Simulation summary

CoTe2, (010) film, about 9 Å thick / DFT-r2SCAN / density of states within about 0.2 eV of the Fermi energy 0.557 states/eV per atom
alpha-germanium telluride in R3m, (11-20)-oriented surface, film 12.5 angstroms in thickness / DFT-r2SCAN / conduction band minimum below the vacuum level 4.04 eV; vs measured: GeTe (R3m): electron affinity 4.2 eV (2e+20 carriers per cm³, from Al-Al2O3-GeTe junction, tunnelling)
ordered GeS₀.₅Se₀.₅ in P2₁/m, two-dimensional structure, 3 layers thick / DFT (LDA) / calculated band gap 0.76 eV; vs measured: bulk GeS0.5Se0.5 (alloy, Pnma): band gap 1.28 eV (optical absorption)
MAX-phase Cr₂CGe, neutral interstitial O atom (Oᵢ), calculated in a cell of 32 atoms / DFT-PBEsol / maximum atomic displacement in the host lattice 0.518 angstrom
Ni1 Pd1 Si2, (010) thin film, thickness t ≈ 12 Å (ordered-cell indices), Ir substitution at the outermost Pd sites / optB88-vdW / calculated band gap 0.00 eV
In6AlP2As5 in P1, neutral In vacancy (site 6 of 6), 28-atom cell / B3LYP (remark: doubtful) / net magnetic moment of the simulation cell (spin only) 0.500 μ_B / maximum local spin moment 0.133 μ_B
AuAlC2N4 in C2/m / DFT-PBE / atomic volume 12.3 Å³ per atom
Zr4AgCu in C2/m, (100) surface, 17.1 Å film / DFT-r2SCAN / calculated band gap 0.00 eV